According to PBE+U, TlNiAsO4 [C2/c] has a mean atomic volume of 16.5 Å^3/atom.
According to optB88-vdW, YNbSe2Te2 [P-6m2] (at a pressure of 4 GPa) has a calculated bandgap energy of 0.00 eV.
At the LDA level, MnCoGa2 [Fm-3m] shows a density of states within about 0.2 eV of the Fermi energy of 1.514 states/eV per atom, a Fermi velocity averaged over the Fermi surface of 1.664 10⁵ m/s, a spin polarisation near the Fermi level of -79.77 % and a largest on-site spin moment of 1.185 Bohr magnetons.
According to PBEsol, Al3SbAs2 [P3m1] (on the lattice of Ga3SbAs2) has a calculated bandgap energy of 0.63 eV.
According to PBE, HfFe6Si6 [P6/mmm] (remark: not the ground state) has a ΔEf of -0.47 eV/atom.
At the GFN1-xTB (tight binding) level, a two-dimensional structure of Ge shows a density of states within about 0.2 eV of the Fermi energy of 0.112 states/eV per atom and an average in-plane Young's modulus of the sheet of 48.40 N/m.
According to PBE, a two-dimensional structure of NbMo2ReS8 (remark: doubtful) has a conduction-band effective mass of 0.65 m₀.
At the PBEsol level, Ru2CoSn [Fm-3m] (remark: without LO-TO splitting) shows an ω_max(Γ) of 228 cm-1.
At the PBE level, ZrSi4Ge5 [I-4m2] shows a mass density of 4.030 g cm⁻³, an average nearest-neighbor distance of 2.451 Å, a lattice constant a of 3.976 Å, a length of lattice vector c of 29.55 Å and an average Zr-site bond length (4 nearest neighbors) of 2.681 Å.
According to HSE06@PBE, InGaSe2 [P-6m2] ((0001)-plane biaxial strain: +0.8%) has a calculated Eg^dir of 1.090 eV.
According to PBE, W2TiRuO8 [P2/m] ((001)-plane biaxial strain: +2%) has a mean atomic volume of 11.3 Å^3/atom.
At the PBEsol level, Ta3Ni3Ge2Si [P-6] shows a ΔEf of -0.50 eV/atom.
According to PBE, Cd2HgS2Se [Imm2] (remark: without LO-TO splitting) has an ω_max(Γ) of 263 cm-1.
At the PBE level, PdCo2Ni [P21/m] (+2% biaxial strain in the (100) plane) shows a net spin moment of 1.10 μB/atom.
According to PBEsol, Pb6SeTe5 [C2/m] ((100)-plane biaxial strain: +2.4%) has a conduction-band effective mass of 0.13 m₀.
At the LDA level, NbWMo2S8 [Cm] (-1.2% uniaxial strain along [010]) (remark: doubtful: the average over energy may be far from the value at the Fermi level itself, and can even change the other way) shows a density of states within about 0.4 eV of the Fermi energy of 0.239 states/eV per atom.
At the HSE06 level, beta-MnSe (remark: not the ground state) shows a net spin moment of 2.50 μB/atom.
At the PBE level, WMo [Imma] shows a mean atomic volume of 16.0 Å^3/atom.
At the PET-MAD-S 1.6 (machine-learned potential) level, CsPbBr2Cl [P4/mmm] ((110)-plane biaxial strain: +1%) shows an E(ε) − E(0) of 0.797 meV per atom and an average in-plane normal stress (+ tensile, − compressive) of 0.315 GPa.
According to PBE, BaCaCu2O4 [Amm2] (at a pressure of 8 GPa) has a longest Ca bond length in the first coordination shell of 2.648 Å and a change in cell volume of -8.275 %.
According to PBE0@PBE, In2AlSb3 [I-4m2] has a calculated Eg^dir of 1.442 eV.
According to PBE, half-Heusler ZrCoSb [F-43m] (remark: without LO-TO splitting) has an ω_max(Γ) of 227 cm-1.
According to GW (G₀W₀@PBE), In2GaAlP4 [Cm] has a calculated bandgap energy of 2.02 eV. As measured, Al0.25Ga0.25In0.5P (alloy, F-43m) has a band gap of 2.25 eV (disordered alloy, at direct-indirect crossover composition).
According to PET-OMAD-S (machine-learned potential), SnGeS2 [R3m] has a lowest q = 0 optical phonon frequency ν_opt (minus sign if imaginary) of 32.12 cm-1.
According to PBEsol, Hg2SSe [P3m1] has a Voigt–Reuss–Hill shear modulus of 14.62 GPa, a Hill Young's modulus EH of 40.26 GPa, an elastic tensor component C11 of 75.20 GPa, an elastic tensor component C12 of 47.91 GPa, an elastic tensor component C13 of 39.69 GPa and an elastic tensor component C33 of 87.76 GPa.
At the PBEsol level, AlSbP2I2 [P2/m] shows a mass density of 4.951 g cm⁻³, an average nearest-neighbor distance of 2.591 Å, a lattice constant a of 4.450 Å, a cell parameter along the b axis of 3.943 Å, a length of lattice vector c of 8.910 Å and an angle between the a and c axes of the conventional cell of 94.74 deg.
According to PBE, rock-salt SrSe [Fm-3m] (at a pressure of 4 GPa) has a mean atomic volume of 28.7 Å^3/atom. Experimentally, SrSe (Fm-3m) at ambient pressure has a volume of 30.23 Å³/atom (diffraction).
At the PBEsol level, Al4HfZrC5 [R3m] ((0001)-plane biaxial strain: +1.2%) shows a mean atomic volume of 12.0 Å^3/atom.
At the LDA level, TiS2 [P-3m1] (ε_[1-100] = +1.2%, uniaxial) (remark: without LO-TO splitting) shows an ω_max(Γ) of 390 cm-1.
At the PBEsol level, Cu2NiSn [Pm] shows a mean atomic volume of 13.3 Å^3/atom. In experiments on Cu2NiSn (Fm-3m), the volume is 13.26 Å³/atom (diffraction).
At the PBEsol level, MgZnO2 [P3m1] (+2% uniaxial strain along [0001]) shows a calculated Eg^dir of 1.494 eV. In the lab, MgZnO2 (alloy, P63mc) shows a band gap of 4.5 eV (film).
According to PBEsol, Cs2CoSe2 [Ibam] ((100)-plane biaxial strain: -0.8%) (remark: not the ground state) has a largest on-site spin moment of 2.139 Bohr magnetons and an average in-plane normal stress (+ tensile, − compressive) of 0.098 GPa.